Calculated properties

* KMoN<sub>2</sub> (I-42d): r²SCAN calculated electronic band gap 0.0 eV
* CuMgInTe<sub>3</sub> (C222<sub>1</sub>): HSE calculated electronic band gap 1.5 eV
* ZnBe<sub>2</sub>S<sub>3</sub> (Cmc2<sub>1</sub>): HSE calculated electronic band gap 4.8 eV
* Rh<sub>5</sub>Ga<sub>2</sub>Al (Pbam): r²SCAN calculated electronic band gap 0.0 eV
* Rb2NaSbSe4 (I-42m): HSE calculated electronic band gap 2.5 eV
* monoclinic double perovskite Sr<sub>2</sub>YNbO<sub>6</sub>: G0W0 with spin-orbit coupling calculated electronic band gap 5.4 eV; vs experimental value: band gap 3.9 eV (powder, diffuse reflectance)
* Rb<sub>2</sub>AgVSe<sub>4</sub> (Fddd): HSE calculated electronic band gap 2.0 eV
* Hg<sub>8</sub>Cd<sub>7</sub>PtTe<sub>8</sub>Se<sub>8</sub> (P1): HSE calculated electronic band gap 0.6 eV